Computed values

CoPtGe (F-43m) was studied in SCAN (remark: doubtful: it includes the strain energy of another functional's geometry), where its formation energy equals -0.26 eV atom⁻¹. Mg2SiSe4 (I-42m) was studied in SevenNet-0 (machine-learned potential), where its formation energy equals -0.89 eV atom⁻¹. Ba2NiLi (R3m) was studied in LDA, where its formation energy equals 0.07 eV atom⁻¹. Cs2PoCl6 (Fm-3m) was studied in r2SCAN+rVV10 (remark: doubtful: it includes the strain energy of another functional's geometry), where its formation energy equals -1.68 eV atom⁻¹. Within PET-MAD-S 1.6+D3(BJ) (machine-learned potential), FrTl<sub>2</sub>NbS<sub>4</sub> (#121) is found to have a formation energy of -1.05 eV atom⁻¹. IrRu<sub>3</sub> (#44) was studied in r2SCAN+SOC (remark: doubtful: it includes the strain energy of another functional's geometry), where its formation energy equals -0.05 eV atom⁻¹. LaCuAl<sub>5</sub> (#123) was studied in PET-OMAD-S (machine-learned potential), where its formation energy equals -0.19 eV atom⁻¹. Cs<sub>3</sub>Ag<sub>2</sub>Br (#123) was studied in SCAN (remark: doubtful: it includes the strain energy of another functional's geometry), where its formation energy equals -0.64 eV atom⁻¹. Within PBEsol, SrNb2S6 (C2/m) is found to have a formation energy of -1.09 eV atom⁻¹. Within HSE06, CaPtCuGe2 (I-4m2) (remark: doubtful: it includes the strain energy of another functional's geometry) is found to have a formation energy of -0.61 eV atom⁻¹. In4BAsP2Sb2 (Cm) was studied in PET-MAD-S 1.6+D3(BJ) (machine-learned potential), where its formation energy equals -0.13 eV atom⁻¹. MgSc2O (R-3m) was studied in r2SCAN, where its formation energy equals -1.60 eV atom⁻¹. Mg<sub>3</sub>TaRh<sub>4</sub> (#166) was studied in LDA, where its formation energy equals -0.60 eV atom⁻¹. Na<sub>2</sub>ScInI<sub>4</sub>Br<sub>2</sub> (#2) was studied in PBEsol, where its formation energy equals -1.34 eV atom⁻¹. Within PBEsol, La<sub>2</sub>Ge<sub>2</sub>Te (#166) is found to have a formation energy of -1.12 eV atom⁻¹. Within LDA, Ba<sub>2</sub>La<sub>2</sub>O<sub>2</sub>SeS<sub>2</sub> (#12) is found to have a formation energy of -2.70 eV atom⁻¹. Within PET-MAD-S 1.6 (machine-learned potential), Zn4Se3S (P-43m) is found to have a formation energy of -0.90 eV atom⁻¹. Within r2SCAN, Zn<sub>4</sub>SeS<sub>2</sub>Te (#25) (remark: doubtful: it includes the strain energy of another functional's geometry) is found to have a formation energy of -0.60 eV atom⁻¹. Mg2SeTe (I-42d) was studied in PET-OMat-S+D3(BJ) (machine-learned potential), where its formation energy equals -1.01 eV atom⁻¹. Mg<sub>6</sub>CuAg (#139) was studied in r2SCAN, where its formation energy equals -0.05 eV atom⁻¹. Hf<sub>4</sub>AgZnN<sub>2</sub> (#187) was studied in HSE06, where its formation energy equals -0.93 eV atom⁻¹. Within LDA, Ba3Lu2S6 (I4/mmm) is found to have a formation energy of -2.18 eV atom⁻¹. Within PET-OMAD-S (machine-learned potential), MoSn<sub>2</sub> (#140) is found to have a formation energy of -0.05 eV atom⁻¹. Within r2SCAN, LuNiCuZn (#160) is found to have a formation energy of -0.30 eV atom⁻¹. Within r2SCAN+rVV10, Y<sub>4</sub>Sc<sub>2</sub>WO<sub>12</sub> (#1) is found to have a formation energy of -3.66 eV atom⁻¹. Within r2SCAN, BeCd<sub>3</sub>TeSe<sub>3</sub> (#160) is found to have a formation energy of -0.69 eV atom⁻¹. Within SevenNet-0 (machine-learned potential), BaIrF6 (R-3m) is found to have a formation energy of -2.43 eV atom⁻¹. Within r2SCAN-L, VNbC<sub>2</sub> (#166) is found to have a formation energy of -0.57 eV atom⁻¹. AlZrTa (#67) was studied in r2SCAN, where its formation energy equals -0.03 eV atom⁻¹. LiPF<sub>6</sub> (#225) was studied in PET-MAD-S 1.6 (machine-learned potential), where its formation energy equals -2.96 eV atom⁻¹. Measurements on LiPF6 (R-3) find a formation enthalpy of -2296 kJ/mol (298.15 K). AuHg2InTe4 (I-42m) was studied in r2SCAN, where its formation energy equals -0.25 eV atom⁻¹. NiSi<sub>2</sub> (#58) was studied in LDA (remark: doubtful: it includes the strain energy of another functional's geometry), where its formation energy equals -0.31 eV atom⁻¹. As measured, NiSi2 (Fm-3m) has a formation enthalpy of -86.5 kJ/mol (298 K).